formula, symmetry, system, theory, remark, average volume per atom [Å³/atom], measured
Ba2CoOsO6, P4/mmm, P4/mmm order with 67% unlike pairs, DFT (r2SCAN), doubtful, 13.1, -
Au3Cu, Pm-3m, -1% biaxial strain in the (110) plane, PET-OMat-S (machine-learned potential), -, 16.4, unstrained Au3Cu (Pm-3m): volume 17.07 Å³/atom (diffraction)
RbMgAgTe2, I-4m2, -, DFT (r2SCAN), -, 32.3, -
TiIr2Ga, I4/mmm, -, hybrid DFT (HSE06), -, 14.2, -
O2PdZn, R-3m, -, PET-OMat-S (machine-learned potential), -, 12.0, -
RaSSrTe, R3m, -, hybrid DFT (HSE06), -, 36.6, -
WGe2, Fddd, -, DFT (PBEsol), -, 15.0, -
AlCa2GaN2, I-4m2, -, PET-MAD-S 1.6 (machine-learned potential), -, 15.9, -
PdPt4, C2/m, +0.5% strain applied along the [010] axis, EAM (force field), -, 14.9, -
Ge2SiSn, Amm2, -, DFT (r2SCAN), -, 24.8, -
Cd2MgO4Sn, Imm2, external pressure of 15 GPa, DFT (PBEsol), -, 12.2, -
Pd3ScZn2, P4/mmm, -, BEEF-vdW, -, 16.0, -
O4ScTa, P21, -, LAK, -, 11.2, -
S11SeTa4, Pm, biaxially strained by +2% in the (010) plane, r²SCAN+D3(BJ), -, 19.5, -
Fe2Li2O5Se2Sr3, I4/mmm, -, DFT (r2SCAN), -, 15.5, -
Ca2TiSnO6, Fm-3m, -, DFT (PBEsol), -, 12.2, -